Computed values

crystal & space group & case & measured & method & cell volume per atom [Å3/atom] \\
\hline
MnFe2NiO6 & P-1 & - & - & PBE+U & 10.3 \\
LuEu4Hg24 & I-43m & - & - & PBE+U & 27.0 \\
InGaAl2Sb4 & Pm & - & - & MACE-MPA-0 (machine-learned potential) & 31.4 \\
TaWMo3P5 & P3m1 & - & - & DFT (PBEsol) & 14.4 \\
B3N2P & Imm2 & - & - & GFN1-xTB (tight binding) & 7.8 \\
α-MnTe & P6_3/mmc & uniaxial [1-100] strain of +0.5% & unstrained MnTe (P63/mmc): volume = 25.70 Å³/atom (300 K, diffraction) & MACE-MPA-0 (machine-learned potential) & 23.9 \\
ordered Ba0.5Sr0.5ZrO3 & P4/mmm & - & - & DFT (PBEsol) & 14.4 \\
TaTi2SnSe8 & P2/m & at 4 gigapascals & - & r²SCAN+D3(BJ) & 21.5 \\
zinc-blende BP & F-43m & - & volume = 11.77 Å³/atom (diffraction) & PBE+D3 & 11.5 \\
ordered AlP0.5As0.5 & R3m & ε_biax = -0.5% in the (0001) plane & - & GFN1-xTB (tight binding) & 21.3 \\
LiGaCl4 & C2/m & - & - & MACE-MPA-0+D3(BJ) (machine-learned potential) & 21.2 \\
SrGeS3 & R3m & - & - & DFT (PBEsol) & 21.4 \\
beta-Sn3N4 & P63/m & - & - & DFT-LDA & 15.9 \\
HfZr2V2N5 & R-3m & ε_biax = +4.5% in the (11-20) plane & - & DFT (PBEsol) & 11.0 \\
ZnSiBi2 & I-42d & - & - & DFT (PBEsol) & 30.2 \\
CuZnSn2O6 & R3 & - & - & MACE-MPA-0 (machine-learned potential) & 11.8 \\